Task: estimate the GFN1-xTB (tight binding) result for orthorhombic Al1 B3 P4 (space group Imm2, orthorhombic).
Answer: atomic volume 18.8 Å³/atom

Task: estimate the PET-OMat-S (machine-learned potential) result for orthorhombic Fe1 Se1 Te1 (space group Pmn2_1, orthorhombic) (+1% biaxial strain parallel to (001)).
Answer: atomic volume 19.2 Å³/atom

Task: estimate the GGA-PBE result for tetragonal Pt1 Y2 Zn1 (space group P4/mmm, tetragonal) (+0.5% biaxial strain parallel to (001)).
Answer: atomic volume 22.3 Å³/atom

Q: What does DFT-LDA give for 1T-WS2 (space group P-3m1)?
A: The atomic volume is 16.7 Å³/atom.
Measurements on WS2 (R3m) find a volume of 17.74 Å³/atom (diffraction).

Task: estimate the GGA-PBEsol result for CdTiBi2 (space group R3m).
Answer: atomic volume 28.0 Å³/atom

Q: What does SevenNet-0 (machine-learned potential) give for hexagonal Mg3 N1 (space group P6_322, hexagonal)?
A: The atomic volume is 15.9 Å³/atom.

Task: estimate the MACE-MPA-0+D3(BJ) (machine-learned potential) result for CdZn3Se4 (space group P-43m).
Answer: atomic volume 24.2 Å³/atom

Q: What does PET-OMat-S (machine-learned potential) give for trigonal Cs2 I6 Mn1 Ni1 (space group P-3m1, trigonal) (under uniaxial strain of -2.4% in the [1-100] direction)?
A: The atomic volume is 40.6 Å³/atom.

Task: estimate the PET-OMat-S (machine-learned potential) result for rhombohedral C2 Fe1 Li1 O6 (space group R32, rhombohedral) (under uniaxial strain of -1.5% in the [0001] direction).
Answer: atomic volume 10.0 Å³/atom

Q: What does PET-MAD-S 1.6 (machine-learned potential) give for FeSi-type cobalt monogermanide (under 8 GPa pressure)?
A: The atomic volume is 11.4 Å³/atom.

Q: What does PET-OMat-S (machine-learned potential) give for PbSiC2 (space group P3m1) (-0.5% biaxial strain in the (10-10) plane)?
A: The atomic volume is 14.3 Å³/atom.

Task: estimate the PET-OMAD-S+D3(BJ) (machine-learned potential) result for monoclinic Au1 Cl4 In1 (space group C2/m, monoclinic).
Answer: atomic volume 23.8 Å³/atom

Task: estimate the GGA-PBEsol result for Ti6CN5 (space group P2/m).
Answer: atomic volume 9.4 Å³/atom

Q: What does DFT-LDA give for orthorhombic Bi1 I2 S2 Sb1 (space group Pmn2_1, orthorhombic) (under uniaxial strain of +0.5% in the [100] direction)?
A: The atomic volume is 28.0 Å³/atom.

Q: What does PBE+D3(BJ) give for WMo3S8 (space group Imm2)?
A: The atomic volume is 17.3 Å³/atom.

Q: What does WC give for ScYN2 (space group P4/mmm)?
A: The atomic volume is 12.9 Å³/atom.